DFT results

Compound & Space group & System & Method & Remark & Result & experiment \\
\hline
ZnMgSi$_{2}$O$_{6}$ & Cm & 1:1 superlattice & SevenNet-l3i5 (machine-learned potential) & - & formation energy -2.31 eV/atom & - \\
cubic perovskite ScLaO$_{3}$ & - & - & DFT-r2SCAN & - & volume 13.3 Å³/atom & ScLaO3 (Pnma): volume = 13.31 Å³/atom (diffraction) \\
GaS & - & two-dimensional (2D) nanosheet, 2L, θ = 180°, S atop Ga & PBE+D3(BJ) & - & electron affinity 3.91 eV & - \\
WSeTe & - & two-dimensional (2D) nanosheet & PET-MAD-S 1.6+D3(BJ) (machine-learned potential) & - & formation energy -0.23 eV/atom & - \\
Hg$_{2}$PbZnS$_{2}$Te$_{2}$ & P3m1 & 1:1 superlattice & DFT-r2SCAN & - & volume 30.7 Å³/atom & - \\
AlInPSb & Pmm2 & - & B3LYP & - & theoretical band gap 1.19 eV & - \\
rock salt AlP & Fm$\bar{3}$m & - & PET-OMAD-S (machine-learned potential) & - & formation energy -0.37 eV/atom & AlP (F-43m): formation enthalpy = -166.5 kJ/mol (single crystal, 298 K) \\
SnS$_{2}$ & - & two-dimensional (2D) nanosheet, parallel-stacked bilayer, S on top of Sn & PBE+D3(BJ) & - & electron affinity 5.40 eV & - \\
InSe & - & sheet, two layers, parallel, Se over Se & optB86b-vdW & - & binding energy of the two layers 0.192 J/m² & - \\
BiNaTe$_{2}$ & I4$_{1}$/amd & - & r²SCAN+rVV10 & doubtful & hole mass (harmonic mean over directions) 0.712 m_e & - \\
InAlB$_{4}$P$_{4}$As$_{2}$ & P$\bar{4}$m2 & 2:2 superlattice & SevenNet-0 (machine-learned potential) & - & formation energy -0.14 eV/atom & - \\
SnMnNP & P3m1 & - & LAK & - & density of states within about 0.4 eV of the Fermi level 0.297 states/eV per atom; spin polarisation near the Fermi level -4.63 %; largest spin moment on one atom 3.165 μB & - \\
Ni$_{2}$PdFe & P4/mmm & - & DFT-PBEsol & - & lattice constant a 3.636 Å; lattice constant c 3.588 Å; density 9.791 g/cm³; mean distance to the nearest neighbour 2.554 Å; mean distance from Ni to its 12 nearest neighbours 2.560 Å & - \\
trigonal ordered PdNiSe0.5S0.5Te & P3m1 & (1+1) SL & DFT-PBE & - & theoretical band gap 0.00 eV & - \\
MoSTe & - & two-dimensional (2D) nanosheet, 2L, θ = 180°, S atop Te & PBE+D3(BJ) & doubtful & electron affinity 3.29 eV & - \\
Sn$_{2}$Si$_{2}$CGe$_{3}$ & Pmm2 & - & DFT-PBE & - & volume 22.2 Å³/atom & - \\